DFT results

Compound  Symmetry  System  Method  Calculated band gap [eV]  expt.
Mg2H13B3  No. 9  -  DFT (r2SCAN)  6.7  -
cubic perovskite cesium magnesium fluoride  -  -  hybrid DFT (HSE06)  9.2  -
Hf5Sn2Te4S8  C2/m  -  hybrid DFT (HSE06)  1.1  -
Ga3Mn2Li3O8  No. 6  -  r2SCAN+U  1.3  -
double perovskite AlLiK2H6  -  -  hybrid DFT (HSE06)  3.5  -
Ni2Sc3Si4  No. 189  -  DFT-PBE  0.0  -
Ba2CaPoO6  C2/m  -  an optimally tuned hybrid with spin-orbit coupling  4.2  -
YIrGe2Si  I4mm  no spin  DFT (r2SCAN)  0.0  -
ordered In0.5Al0.5P  No. 122  -  HSE06 with spin-orbit coupling  2.3  In0.5Al0.5P (alloy, F-43m): smallest direct gap 2.69 eV (film, 5 K)
zavaritskite (bismuth oxide fluoride)  -  -  hybrid DFT (HSE06)  4.5  band gap 3.4 eV
lutetium oxyhydroxide  No. 31  -  hybrid DFT (HSE06)  5.6  -
V3ScO6  No. 1  -  r2SCAN+U  1.2  -
Co2CaN2  No. 71  -  DFT (r2SCAN)  0.0  -
ordered Rb0.5Na0.5VO3  No. 15  -  hybrid DFT (HSE06)  4.9  -
SnZrS3  No. 62  start: r²SCAN  GW (G₀W₀@r2SCAN)  1.8  band gap 1.16 eV (powder, optical measurement)
WMo3O12  Cm  -  hybrid DFT (HSE06)  3.1  -
Al9Mg3Y2Ca4  No. 166  -  DFT (r2SCAN)  0.0  -
BaKF3  No. 161  -  DFT (r2SCAN)  6.5  -
tetragonal magnesium manganite  -  -  hybrid DFT (HSE06)  3.2  -
CoMnS2  P63mc  -  DFT (r2SCAN)  0.9  -
InYCs2F6  No. 225  -  DFT (r2SCAN)  4.1  -
SnRb2I  No. 121  -  hybrid DFT (HSE06)  1.3  -
Bi2Ru  No. 58  -  hybrid DFT (HSE06)  0.2  -
CaBeCO3F2  No. 6  -  hybrid DFT (HSE06)  7.8  -